r²SCAN run on Cu2AlGaO4 [P-3m1], 1 + 1 superlattice finished: volume = 10.4 Å³ per atom
r²SCAN run on Ta2MoWN2 [P4mm], 1/1 superlattice finished: density of states N(E) averaged over approximately EF ± 0.4 eV = 0.261 states/eV per atom
r²SCAN run on ZrTaC2 [R-3m], 1/1 superlattice finished: volume = 12.0 Å³ per atom
HSE run on TiGeO4 [I41/a] finished: strong optical absorption onset E_onset at 10 μm⁻¹ = 4.367 eV, optical reflectance for 589 nm light = 16.04 %, real refractive index (589 nm) = 2.336, imaginary part of the refractive index at 589 nm = 0.000, real refractive index (193 nm) = 2.701, imaginary part of the refractive index at 193 nm = 1.266
PET-OMAD-S+D3(BJ) (machine-learned potential) run on SiGeS4 [P-3m1], 1/1 superlattice finished: volume = 17.5 Å³ per atom
TM run on Zn2SeS [P-4m2], 2 + 2 superlattice finished: harmonic mean of the directional hole effective masses = 0.335 m₀
r²SCAN run on Ru3Co2Ni [P3m1] finished: density of states N(E) averaged over approximately EF ± 0.4 eV = 0.869 states/eV per atom, spin polarization ratio near the Fermi energy = -33.20 %, maximum local spin moment = 1.943 Bohr magnetons
HSE run on Zr3Ta3Al2 [R32] finished: calculated band gap = 0.00 eV
GGA-PBEsol run on Mg2PN3 [Cmc2_1] finished: volume = 10.8 Å³ per atom; vs experiment: volume 10.87 Å³/atom (diffraction)
GGA-PBEsol run on Mn2Ir5Rh5 [Pmmm], 1/1 superlattice finished: magnetization M = 0.31 μB per atom
BEEF-vdW run on HfTiO [P2/m], 1/1 superlattice finished: formation energy from the elements = -1.74 eV per atom
PET-MAD-S 1.6 (machine-learned potential) run on Al2AsP [P-6m2], 3 + 3 superlattice finished: bulk modulus = 96 GPa